DFT results

| Compound | Symmetry | System | experimental value | Theory | V/N [Å³ per atom] |
|---|---|---|---|---|---|
| CaFe2O5 | Pmmn | - | - | r²SCAN | 12.2 |
| CoMnH3 | Pm-3m | - | - | r²SCAN | 6.7 |
| MgGeP2 | P41212 | - | - | r²SCAN+rVV10 | 22.8 |
| UO3 | P2/m | - | UO3 (Pm-3m): volume = 18.06 Å³/atom (diffraction) | r²SCAN+rVV10 | 15.7 |
| LiCa2Si3 | Fmmm | - | LiCa2Si3 (Pnnm): volume = 21.59 Å³/atom (diffraction) | PBE | 21.3 |
| Ni(UO2)2(PO4)2·12H2O | P-1 | - | volume = 10.12 Å³/atom (diffraction) | r²SCAN+rVV10 | 9.7 |
| Al2SrS4 | I-4 | - | - | HSEsol | 23.6 |
| Be4KSbO7 | P3m1 | - | - | r²SCAN | 9.6 |
| ZnCuI3 | Cm | - | - | r²SCAN+rVV10 | 31.9 |
| BiMnO3 | P21/c | - | - | r²SCAN+U | 12.3 |
| Cs2TiTe3O9 | P63/m | - | - | r²SCANh | 20.7 |
| VFeNiO5 | C2/c | - | - | r²SCAN | 11.8 |
| K3SbO4 | I-42m | - | - | r²SCAN | 20.2 |
| CuGeTeO6 | C2 | - | - | r²SCAN | 10.8 |
| CoSrO3 | P4/mbm | - | CoSrO3 (Pm-3m): volume = 11.23 Å³/atom (diffraction) | r²SCAN | 11.3 |
| AgTlTe | Pnma | - | volume = 27.63 Å³/atom (diffraction) | HSEsol | 27.1 |
| BaAg2SnS4 | I222 | - | volume = 24.78 Å³/atom (diffraction) | HSE06 | 25.7 |
| K2MgC2O6 | Cm | - | - | PBE0 | 15.9 |
| Bi2PbRb2 | Ibam | - | - | PBE | 49.2 |
| PbBeO2 | C2221 | - | - | r²SCAN+rVV10 | 13.4 |
| V3Nb3O13 | Cm | - | - | r²SCAN | 12.8 |
| Sr(OH)2·H2O | Cm | - | - | r²SCAN+rVV10 | 10.2 |
| FeZn2HgS4 | P-4m2 | - | - | r²SCAN | 21.0 |
| Tb2Ba3O5Cl2 | I4/mmm | - | - | r²SCAN | 20.5 |
| TaTe | P4/nmm | - | - | r²SCAN+rVV10 | 23.8 |
| Au3P3H4 | C2/c | - | - | r²SCAN | 22.3 |
| CuOHF | P21/c | - | volume = 9.87 Å³/atom (diffraction) | r²SCAN+rVV10 | 9.6 |
| SrMnN2 | R-3m | - | - | r²SCAN | 12.1 |
| PdIr3Ta4 | P4/mmm | - | - | r²SCAN | 15.9 |
| RbFe(CO3)2 | R-3 | - | - | r²SCAN | 13.0 |
| ZnLuON | P3m1 | - | - | r²SCAN | 12.7 |
| Ir2CdSe4 | Fd-3m | non-spin-polarized | - | r²SCAN | 22.1 |